Compound	Space group	System	lab value	Method	Cell volume per atom [Å^3/atom]
LuPtSi	Pnma	-	-	r2SCAN	17.7
Ge2Hf3SiTe3	Pmmn	-	-	r2SCAN+rVV10	22.5
MgZr	Pm-3m	-	-	r2SCAN	21.8
B2Co2FeMn	Fmm2	-	-	r2SCAN	9.0
Am2LaNiO6	P2/m	-	-	r2SCAN	13.6
CrVO4	Cc	-	CrVO4 (Cmcm): volume = 11.38 Å³/atom (diffraction)	r2SCAN	9.9
Lu4Nb2O11	P2	-	-	PBE	13.0
Rb2Mn3S4	Fmmm	-	-	r2SCAN	25.9
B4Ir5Tm2	Fmmm	-	-	r2SCAN	13.5
ReV	Pm-3m	-	-	PBE	14.0
CsIrO4	C2/c	-	-	r2SCAN	21.1
FeO6RuSr2	P-1	-	-	r2SCAN+U	12.1
KLa2O9V3	C2/m	-	-	r2SCAN	11.5
LaRhSr8	R-3m	-	-	PBE	50.5
CaAgCuF6	R-3	-	-	r2SCAN	14.6
MgNiP	Pnma	NSP calculation	-	r2SCAN	13.4